{"formula": "FeMo3S4", "sg": "P-1", "xc": "HSE06 with spin-orbit coupling where it matters, averaged at 300 K, over all directions", "remark": "without spin-orbit coupling", "average effective mass of holes with the HSE06 hybrid functional [mₑ]": 1.53}
{"formula": "W2ReB2C2", "sg": "P63mc", "xc": "DFT (r2SCAN)", "magnetic moment [μ_B/atom]": 0.00}
{"formula": "Ca6Mg2O", "sg": "Fm-3m", "xc": "phonons alone in r2SCAN, at 300 K", "electron MFP at room temperature (r²SCAN, incl. SOC correction if any) [nm]": 6.0, "ρph(300 K) [uOhm cm]": 34.81}
{"formula": "tetragonal AlLiSiTe₄", "sg": "I4̄", "xc": "DFT (r2SCAN)", "compression modulus [GPa]": 24}
{"formula": "CaMg8Ag4", "sg": "I4/mmm", "xc": "DFT (r2SCAN)", "V/N [Å^3/atom]": 21.0}
{"formula": "orthorhombic CsBaP (cesium barium phosphide)", "sg": "Pbcn", "xc": "DD-r2SCANH with spin-orbit coupling", "lowest direct band-to-band transition energy minus band gap in DD-r2SCANH [eV]": 0.03}
{"formula": "LiErHg2", "sg": "Fm-3m", "case": "(331) surface", "xc": "DFT (r2SCAN)", "workfunction [eV]": 3.49}
{"formula": "orthorhombic NaCuO₂ (sodium copper oxide)", "sg": "Cmcm", "xc": "Boltzmann equation in r2SCAN+U", "off-diagonal share of the phonon thermal conductivity at room temperature in an r2SCAN+U BTE calculation [%]": 5.21, "lattice thermal conductivity anisotropy κ_max/κ_min at room temperature (r2SCAN+U)": 4.3, "lowest directional κL at room temperature (r²SCAN+U) [W/mK]": 3.80, "r2SCAN+U average phonon linewidth-to-frequency ratio at room temperature [%]": 2.7, "κl,avg (300 K, phonon BTE, r2SCAN+U) [W/mK]": 8.25}
{"formula": "monoclinic Ag₂Tl₂TeS", "sg": "P2₁/m", "xc": "DFT (r2SCAN)", "magnetic moment [μ_B/atom]": 0.00}
{"formula": "cubic LiCuCr₄Te₈ (lithium copper chromium telluride)", "sg": "F4̄3m", "xc": "DFT (PBEsol)", "lowest principal resistivity ρ_min at room temperature (phonon scattering only) [uOhm cm]": 75.06, "average current spin polarisation with electron–phonon scattering alone [%]": -77, "magnitude of the mean phonon-limited current spin polarization [%]": 77, "maximum current spin polarization in any direction (electron–phonon scattering only) [%]": 77}
{"formula": "orthorhombic perovskite InBiO₃", "sg": "Pna2₁", "xc": "HSEsol", "V/N [Å^3/atom]": 13.7, "experiment": "volume = 13.99 Å³/atom (diffraction)"}
{"formula": "trigonal Ti₂Al₃SbSiO₁₃", "sg": "P3", "xc": "DFT (r2SCAN)", "density ρ [g cm⁻³]": 3.94, "cohesive energy per atom [eV atom⁻¹]": 6.12}